Simulation summary

PtCu2Al3 in P4/mmm by PET-OMat-S (machine-learned potential) => lowest zone-center optical phonon frequency (negative if imaginary) 80.24 cm⁻¹
InAlO3 in I4/mcm by SevenNet-l3i5 (machine-learned potential) => heat of formation -2.1 eV/atom
copper(I) selenide in Pn-3m, under 3 GPa by DFT (r2SCAN) => calculated smallest valence-to-conduction band gap at the same k-point 1.873 eV [experiment: Cu2Se (fluorite, Fm-3m) at ambient pressure: band gap = 1.2 eV (300 K, direct, uncertain)]
GeSnPCl in R3m by DFT (PBEsol) => bulk elastic modulus 48 GPa
molybdenum disilicide in Fm-3m by LDA (VWN)+SOC => DOS at the Fermi level 0.734 states/eV per atom, Fermi velocity averaged over the Fermi surface 4.212 10⁵ m/s
SrCaTiMnO6 in Pmmm by DFT (PBEsol) => lattice parameter along the a axis 3.828 angstrom, unit-cell edge length b 5.364 angstrom, c 5.376 angstrom, ρ 4.912 g/cm³, average nearest-neighbor distance 2.043 angstrom
Cd3ZnSe4 in Pm by DFT (PBEsol) => transverse wave speed cT in a polycrystalline solid 1.751 km s⁻¹, θD from the mean sound velocity 196.4 K
AlMoN2 in P63/mmc by DFT (PBEsol) (remark: doubtful: it includes the strain energy of another functional's geometry) => heat of formation -0.6 eV/atom
LaLuO3 in P21/m, +2% biaxial strain in the (001) plane by DFT (PBEsol) => cell volume per atom 14 Å³ per atom
Ta2W2Ge3Si5 in Pm by PET-OMAD-S (machine-learned potential) => Voigt–Reuss–Hill shear modulus 134.6 GPa, E_Hill 324.9 GPa, Poisson's ratio from the Hill-averaged bulk and shear moduli 0.207, longitudinal wave speed cL in a polycrystal 5.910 km s⁻¹, transverse wave speed cT in a polycrystalline solid 3.591 km s⁻¹, θD from the mean sound velocity 485.2 K
NaFeO2 in P41212 by DFT (PBEsol) => lattice parameter along the a axis 5.557 angstrom, c 7.079 angstrom, ρ 3.368 g/cm³, average nearest-neighbor distance 1.954 angstrom [experiment: a = 5.631, c = 7.377 Å (γ, 1373 K, neutron powder diffraction); NaFeO2 (phase not stated): density = 4.05 g/cm³]
rutile FeF2 in P42/mnm, on the lattice of MnF2 by DFT (PBEsol) (remark: doubtful) => average nearest-neighbor distance 2.047 angstrom
C40 tantalum digermanide, uniaxial strain ε = +1% along [0001] by DFT (PBE) => electronic DOS in a window of about ±0.2 eV centered on the Fermi energy 0.376 states/eV per atom, energy relative to the unstrained structure 1.901 meV/atom, uniaxial normal stress (compression negative) 3.517 GPa
LuYSc2O6 in R32 by SCAN (remark: doubtful: it includes the strain energy of another functional's geometry) => heat of formation -3.8 eV/atom
SiO2 in I41/amd by MACE-MPA-0+D3(BJ) (machine-learned potential) => cell volume per atom 9 Å³ per atom [experiment: SiO2 (P3121): volume = 12.62 Å³/atom (diffraction)]
Zn2SSe in P3m1, +2% biaxial strain parallel to (0001) by hybrid DFT (HSE06) => calculated smallest valence-to-conduction band gap at the same k-point 2.391 eV